α-VSr₂O₄ (biaxially strained by +1.5% in the (001) plane, cell otherwise fixed) was studied in hybrid DFT (HSE06), where its calculated band gap equals 0.00 eV. Measurements on VSr2O4 (I4/mmm) find a band gap of 0.2 eV (film, optical conductivity).
Al₂La₄O in I4/mmm (lattice fixed to that of La₄Ga₂O) was studied in DFT (r2SCAN), where its density of states within about 0.2 eV of the Fermi level equals 0.716 states/eV per atom.
Within DFT (r2SCAN), Bi₁₀NbTiLa₆ in P3̄1m ((0001) plane strained biaxially by -1%) is found to have a density of states within about 0.4 eV of the Fermi level of 0.492 states/eV per atom.
Within hybrid DFT (HSE06), RuIr₅Ta₂C₄ in I4/mmm is found to have a density of states within about 0.4 eV of the Fermi level of 0.287 states/eV per atom.
ScNi2Al5 in Immm was studied in MACE-MPA-0 (machine-learned potential), where its shear modulus (Hill average) equals 48.08 GPa, its Young's modulus (Hill average) equals 124.2 GPa, its Poisson's ratio (Hill average) equals 0.292, its longitudinal speed of sound in a polycrystal equals 6.445 km/s, its transverse speed of sound in a polycrystal equals 3.496 km/s and its elastic Debye temperature equals 463.9 K.
Within DFT (LDA), GaFe₃Mg₂ in R3̄m is found to have a net magnetic moment of 0.83 μB per atom.
COTe in R3m was studied in HSE06+D3, where its volume equals 30.2 Å³ per atom.
Within r²SCAN+rVV10, MoTi₂S₂Se₄ in P3m1 is found to have a density of 4.923 g/cm³, a mean distance to the nearest neighbour of 2.511 Å, a lattice constant a of 3.368 Å, a lattice constant c of 19.63 Å and a mean distance from the Ti site to its 6 nearest neighbours of 2.539 Å.
Pd₁₂V₂AlTi in I4/mmm was studied in PBEsol+SOC, where its density of states within about 0.4 eV of the Fermi level equals 0.700 states/eV per atom, its largest spin moment on one atom equals 0.911 μB and its largest orbital moment on one atom, in size equals 0.013 μB.
CsCuCoS2 in I-4m2 (+4.5% uniaxial strain along [001], other dimensions held) was studied in optB86b-vdW, where its net magnetic moment equals 0.54 μB per atom.
ZnAl₂Fe₉ in P3̄m1 was studied in DFT (PBEsol), where its bulk modulus equals 170 GPa.
SnCuPd in P4/nmm was studied in SOGGA, where its volume equals 16.2 Å³ per atom.
C2H4N2Se2 in P21/c was studied in rVV10, where its volume equals 13.5 Å³ per atom.
Within PET-OMAD-S (machine-learned potential), Al₃Ga₃P₄As₂ in P3m1 is found to have a shear modulus (Hill average) of 41.10 GPa, a Young's modulus (Hill average) of 104.3 GPa, an elastic constant C11 of 138.6 GPa, an elastic constant C12 of 48.34 GPa, an elastic constant C13 of 38.92 GPa and an elastic constant C33 of 147.2 GPa.
B2 CoFe in Pm-3m (+1.6% uniaxial strain along [001], other dimensions held) was studied in rVV10, where its orbital moment of the most magnetic element equals 0.061 μB, its energy relative to the unstrained cell equals 2.343 meV/atom and its uniaxial stress, positive in tension equals 4.105 GPa.
Within DFT (r2SCAN), SrScAg2Ga2 in P-3m1 is found to have a density of states within about 0.2 eV of the Fermi level of 0.466 states/eV per atom, a shear modulus (Hill average) of 35.47 GPa, a Young's modulus (Hill average) of 89.42 GPa, an elastic constant C11 of 148.5 GPa, an elastic constant C12 of 52.77 GPa and an elastic constant C13 of 22.74 GPa.
Mo₆Nb in R3̄m ((0001) plane strained biaxially by -1.2%) was studied in DFT (r2SCAN), where its volume equals 15.8 Å³ per atom.
Within GFN1-xTB (tight binding), Al₄NP₂As in Pm (lattice fixed to that of Ga₄NP₂As) is found to have a shear modulus (Hill average) of 32.47 GPa, a Young's modulus (Hill average) of 80.77 GPa, a Poisson's ratio (Hill average) of 0.244, a longitudinal speed of sound in a polycrystal of 6.019 km/s, a transverse speed of sound in a polycrystal of 3.504 km/s and an elastic Debye temperature of 424.2 K.
CoNb₄ in Ibam was studied in MACE-MPA-0 (machine-learned potential), where its volume equals 16.9 Å³ per atom.
Al₄ZnY in F4̄3m was studied in DFT (r2SCAN), where its density of states within about 0.2 eV of the Fermi level equals 0.628 states/eV per atom.
Within DFT (LDA), NbNi7 in P-6m2 is found to have a calculated band gap of 0.00 eV.
Within DFT (PBEsol), Co₆Mn₅Ge in Immm (uniaxial strain ∥ [001]: -2%) is found to have a volume of 11.1 Å³ per atom.
Within r²SCAN+rVV10, BP in P6₃/mmc is found to have a calculated band gap of 0.83 eV. Measurements on BP (adamantine, F-43m) find a band gap of 2.0 eV (300 K).
Within PET-MAD-S 1.6 (machine-learned potential), ordered In₀.₅Ga₀.₅P₀.₅Sb₀.₅ in P222₁ is found to have an elastic Debye temperature of 262.2 K.
Lu₂SSe₂ in Immm (uniaxial strain ∥ [001]: +2%) was studied in hybrid DFT (HSE06), where its calculated band gap equals 1.80 eV.
Within PBEsol+DMFT, InCr₄Mo in F4̄3m is found to have a largest lasting moment of a d shell in the paramagnet of 0.196 μB, a largest instantaneous moment of a d shell of 1.984 μB and a mass enhancement of the quasiparticles of 1.272.
Within PET-OMat-S (machine-learned potential), BaLaSn2O6 in P4/mmm is found to have a volume of 15.1 Å³ per atom.
TaTiZr₂S₈ in P3̄m1 was studied in HSE06+D3(BJ) (remark: doubtful: it includes the strain energy of another functional's geometry), where its formation energy equals -1.56 eV per atom.
Within PBEsol+SOC, CuCo₄Ti in F4̄3m (remark: doubtful) is found to have a net magnetic moment of 0.62 μB per atom.
Cr₆Fe₇ in R3̄m was studied in DFT (PBEsol) (remark: doubtful), where its volume equals 10.7 Å³ per atom.
Within SCAN+rVV10, YSr₂O₃ in P3̄m1 (ordering with P3̄m1 symmetry, 17% of pairs unlike) (remark: doubtful: it includes the strain energy of another functional's geometry) is found to have a formation energy of -3.09 eV per atom.
Within HSEsol, Ti2MnPt2CuMg2 in P-4m2 is found to have a calculated band gap of 0.00 eV.